We ran PBEsol on tetragonal Zn<sub>3</sub>S<sub>2</sub>Se (#119) ((100) in-plane biaxial strain of -1.5%, no out-of-plane cell relaxation) and found that its strain energy is 6.357 meV per atom and its half-trace of the in-plane stress tensor (compression negative) is -2.805 GPa. We ran LDA on Au2CdI4 (P-42m) and found that its cell volume per atom is 34 Å³ per atom. We ran optB88-vdW on orthorhombic lanthanum iron rhodium silicide LaFeRhSi<sub>2</sub> (#22) and found that its average DOS within approximately ±0.4 eV of the Fermi level is 0.572 states/eV per atom. We ran GFN1-xTB (tight binding) on rhombohedral GeSi<sub>8</sub>C (#160) and found that its cell volume per atom is 20 Å³ per atom. When rhombohedral ordered In<sub>0.5</sub>Ga<sub>0.25</sub>Al<sub>0.25</sub>N (#160) is calculated with PET-OMAD-S+D3(BJ) (machine-learned potential), the average lattice thermal conductivity at room temperature is 62.32 W/(m K), the lattice thermal conductivity κ<sub>⊥</sub> (normal to c) at room temperature is 73.17 W/(m K) and the direction-averaged lattice contribution to the thermal conductivity at room temperature with every element isotopically pure is 63.88 W/(m K). We ran r2SCAN on trigonal yttrium zirconium nitride Y<sub>3</sub>Zr<sub>2</sub>N<sub>4</sub> (#164) and found that its calculated band gap is 0.0 eV. We ran HSE06 on rhombohedral iridium aluminum fluoride IrAlF<sub>6</sub> (#148) (remark: doubtful) and found that its hole effective mass m<sub>h</sub>* harmonically averaged over directions is 6.468 m_0. We ran HSE12s on NbMoCu2Al4 (P-4m2) and found that its average DOS within approximately ±0.2 eV of the Fermi level is 0.427 states/eV per atom. Measurements on unstrained Bi2Se2Te (rhombohedral tetradymite-type, R-3m) find a highest zone-centre phonon of 159 cm⁻¹ (300 K, polarised micro-Raman). When tetradymite-type Bi<sub>2</sub>Se<sub>2</sub>Te (biaxial ε<sub>∥</sub> = +1.5%, (0001) plane) is calculated with LDA (remark: without LO-TO splitting), the highest Γ-point phonon frequency is 163 1/cm. When tetragonal BiAgOSe (#129) is calculated with WC+SOC, the calculated minimum direct energy gap is 0.268 eV. When orthorhombic ordered Sc<sub>0.25</sub>In<sub>0.5</sub>Al<sub>0.25</sub>N (#65) (uniaxial [001] strain of -2%) is calculated with DD-RSH-CAM, the calculated band gap is 2.2 eV. We ran HSE06 on tetragonal barium indium antimonide BaIn<sub>2</sub>Sb (#99) and found that its formation energy per atom is -0.6 eV per atom. We ran SevenNet-0 (machine-learned potential) on monoclinic strontium calcium palladium silicide Sr<sub>2</sub>CaPd<sub>3</sub>Si<sub>6</sub> (#12) and found that its lowest Γ-point phonon frequency excluding acoustic modes (imaginary reported as negative) is 39.09 1/cm. We ran PBEsol on NiZrF6 (R-3) (remark: doubtful) and found that its CBM effective mass is 1.73 m_0. We ran PET-MAD-S 1.6 (machine-learned potential) on rhombohedral cesium thallium lead chloride CsTlPb<sub>2</sub>Cl<sub>6</sub> (#146) and found that its cell volume per atom is 35 Å³ per atom. We ran r2SCAN on tetragonal SrLiNaSiO<sub>4</sub> (#82) and found that its cell length a is 5.348 Å, its c-axis lattice parameter is 6.671 Å, its ρ is 3.649 g/cm³, its mean nearest-neighbour (NN) spacing is 1.879 Å, its shortest Si–neighbor distance in the first coordination shell is 1.644 Å and its longest Si bond length in the first coordination shell is 1.644 Å. We ran PBEsol on tetragonal Al<sub>3</sub>P<sub>2</sub>As (#119) (biaxial ε<sub>∥</sub> = +0.5%, (110) plane) (remark: doubtful) and found that its c-axis lattice thermal conductivity at room temperature is 30.38 W/(m K). We ran DD-r2SCANH on tetragonal Na<sub>2</sub>K<sub>2</sub>OSe (#99) and found that its calculated band gap is 4.2 eV. We ran SCAN on BaZnGe (P-6m2) and found that its average DOS within approximately ±0.2 eV of the Fermi level is 0.451 states/eV per atom and its average Fermi velocity is 2.278 10⁵ m/s. Experiment gives unstrained PdSe2 (distorted pyrite-type orthorhombic, Pbca) a density of 6.77 g/cm³. We ran r2SCAN on 1T-PdSe<sub>2</sub> (uniaxial [0001] strain of +2%) and found that its cell length a is 3.747 Å, its c-axis lattice parameter is 5.130 Å, its ρ is 7.036 g/cm³, its mean nearest-neighbour (NN) spacing is 2.526 Å, its shortest Pd–neighbor distance in the first coordination shell is 2.526 Å and its longest Pd bond length in the first coordination shell is 2.526 Å. We ran MACE-MPA-0 (machine-learned potential) on cubic barium iron tantalum oxide Ba<sub>2</sub>FeTaO<sub>6</sub> (#225) (in the Ba<sub>2</sub>AlTaO<sub>6</sub> lattice) and found that its lowest Γ-point phonon frequency excluding acoustic modes (imaginary reported as negative) is 130.6 1/cm. We ran r2SCAN on trigonal cesium sodium mercury fluoride CsNaHgF<sub>6</sub> (#149) and found that its average DOS within approximately ±0.2 eV of the Fermi level is 1.210 states/eV per atom. We ran MS2 on trigonal BAl<sub>3</sub>P<sub>3</sub>Sb (#156) (remark: doubtful: it includes the strain energy of another functional's geometry) and found that its formation energy per atom is -0.2 eV per atom. When monoclinic TaNS (#12) is calculated with TASK, the CBM effective mass is 1.33 m_0.